[r²SCAN] Ti2AlN in P63/mmc, (0001) facet: surface energy = 2.4 J/m²
[r²SCAN+rVV10] ScNbRu2 in Fm-3m, (211) facet: surface energy = 3.0 J/m²
[r²SCAN+rVV10] TlInSe in P31m: density = 7.59 g/cm³, energy above competing phases = 40 meV/atom, cohesive energy = 2.97 eV/atom, states at Fermi level = 0.05 per eV per atom
[r²SCAN] MoPt3Si4 in Pnma, dilute Bi impurity: heat of solution of Bi = 2.24 eV, heat of solution of Bi at saturation = 2.24 eV, change of volume by one atom of Bi = 14.1 Å³
[PBEsol ΔSCF, scaled to measurement] LaGeBO5 (lanthanum borogermanate) in P31: estimated energy of Ce³⁺'s lowest 4f-5d absorption = 4.28 eV
[RPBE] CoNiAl2 in P4/mmm, (102) surface (remark: on (102), next to Al, Co and Ni): energy of N2's fragments side by side in RPBE = 0.69 eV
[r²SCAN+rVV10] Ag2BeSnSe4 in I-42m: energy of formation = -0.4 eV per atom
[G₀W₀@r²SCAN (with r²SCAN's spin-orbit coupling added)] WO3 (tungsten(VI) oxide) in P21/c: calculated least direct gap by G0W0 with spin-orbit coupling = 3.25 eV, calculated excess of the least direct gap over the band gap by G0W0 with spin-orbit coupling = 0.00 eV
[r²SCAN] L12 PaIr3, (211) facet: work function = 4.1 eV
[HSE] Sr3V2O8 (strontium orthovanadate) in R-3m: calculated least direct gap = 5.48 eV [lab value: band gap = 3.75 eV (powder, UV-vis diffuse reflectance)]
[HSE06+D3] LiHgI3 in Cmc21: calculated band gap = 2.7 eV
[r²SCAN] Y4AuO4(PO4)3 in P1: volume = 12 Å³ per atom
[r²SCAN] Ce2MgNi2 in P4/mbm: shear modulus = 27 GPa, Young's modulus = 71 GPa
[r²SCAN] LiCuGa2Se4 in I-4: volume = 22 Å³ per atom
[r²SCAN+rVV10] Mg3CdSe4 in P-43m: shear modulus = 16 GPa, Young's modulus = 44 GPa
[r²SCAN] ZrFe3Si2 in C2/m, (401) facet: surface energy = 2.0 J/m²